Experimentally, H2SO4 (C2/c) at ambient pressure has a volume of 11.15 Å³/atom (diffraction). H2SO4 [C2/c] (at 3 GPa) was studied in HSE06+D3(BJ), where its atomic volume equals 9.5 A^3/atom.